Computed values

Compound  Space group  System  measured  Functional  Remark  Result
lithium osmium oxide Li3OsO4  P2/c  -  -  r²SCAN  -  net magnetic moment 0.38 μB/atom
lithium iron oxide Li2Fe4O7  P1  -  -  r2SCAN+U  -  net magnetic moment 0.00 μB/atom
lutetium aluminum carbide LuAl3C3  P63/mmc  -  -  G0W0 from r2SCAN (with r2SCAN's spin-orbit coupling added)  -  calculated least direct gap by G0W0 with spin-orbit coupling 2.00 eV; calculated excess of the least direct gap over the band gap by G0W0 with spin-orbit coupling 1.24 eV
cotunnite-type stannous chloride  -  -  band gap 3.9 eV  HSE  -  calculated least direct gap 4.22 eV; calculated band gap with spin-orbit coupling 3.88 eV
Eu2AlSiO6  Fm-3m  -  -  r²SCAN  the magnetic order is undecided  magnetisation 1.50 T; size of the spin polarisation at Fermi level 100 %; lead of parallel spins over the best other order 2.1 meV per magnetic atom
Pb2MgTeO6  C2/m  -  -  r²SCAN  -  density 8.61 g/cm³; energy above competing phases 2 meV/atom; cohesive energy 4.28 eV/atom
orthorhombic silicon diselenide  -  -  -  derived from diffusion Monte Carlo on cohesion (with LDA's fixed nodes, against r2SCAN+rVV10)  -  lowering of the cohesive energy by diffusion Monte Carlo 0.13 eV per atom
Ba2MnSb2O  I-4m2  -  -  r²SCAN  -  density 5.52 g/cm³; energy above competing phases 156 meV/atom; cohesive energy 3.90 eV/atom; states at Fermi level 0.09 per eV per atom
chromium vanadium iodide CrV2I6  C2/m  -  -  r2SCAN+U+rVV10  -  exfoliation energy 12.9 meV/Å²
lutetium scandium iridium boride LuScIr6B4  P6/mmm  -  -  r²SCAN  -  volume 13.0 Å³/atom
praseodymium cobalt aluminum oxide Pr2CoAlO6  C2/m  nonmagnetic calculation  -  r²SCAN  4f levels left out  calculated least direct gap 1.82 eV
potassium copper rhodium oxide K2Cu3RhO6  R-3m  -  -  r²SCAN  the magnetic order is undecided  largest atomic moment 0.52 μB; magnetisation 0.17 T; size of the spin polarisation at Fermi level 31 %; lead of parallel spins over the best other order 0.0 meV per magnetic atom
NaCl-type calcium telluride  -  -  optical gap 4.1 eV  HSE  -  calculated band gap 2.29 eV
rhombohedral double perovskite lanthanum nickel manganite  -  -  La2NiMnO6 (P21/c): Curie temperature 288 K (roughly, by SQUID magnetometry, on a single crystal)  r2SCAN+U fit to orders, Monte Carlo  -  Curie temperature by the fit to orders 259 K
potassium calcium vanadium chloride K2CaVCl6  P21/c  -  -  GGA-PBE  -  density 2.37 g/cm³; energy above competing phases 18 meV/atom; cohesive energy 3.66 eV/atom
ordered Cs1.5K1.5As  P3m1  -  -  GGA-PBE  -  density 3.11 g/cm³; energy above competing phases 1 meV/atom; cohesive energy 1.63 eV/atom; states at Fermi level 0.02 per eV per atom
NaMnAsO4  Imma  -  -  r2SCAN+U  -  density 4.52 g/cm³; energy above competing phases 71 meV/atom
lithium manganese chromium bromide LiMnCrBr6  R3  -  -  r²SCAN  -  net magnetic moment 0.00 μB/atom
rhombohedral cesium lead fluoride  -  -  -  HSE  -  calculated band gap 4.79 eV
lithium lutetium oxide LiLuO2  P3m1  -  -  HSE  -  calculated least direct gap 5.88 eV
ordered Cs0.5Na0.5H  Cmce  -  -  r²SCAN  -  shear modulus 5 GPa; Young's modulus 13 GPa
YPaPt2 intermetallic  Pmmn  -  -  GGA-PBEsol  -  density 13.60 g/cm³; states at Fermi level 1.03 per eV per atom
Ca2Mn3Si5N10  P1  -  -  r²SCAN  -  formation energy -1.13 eV/atom
Cs2LiVS4  Fddd  -  -  GGA-PBE  -  net magnetic moment 0.00 μB/atom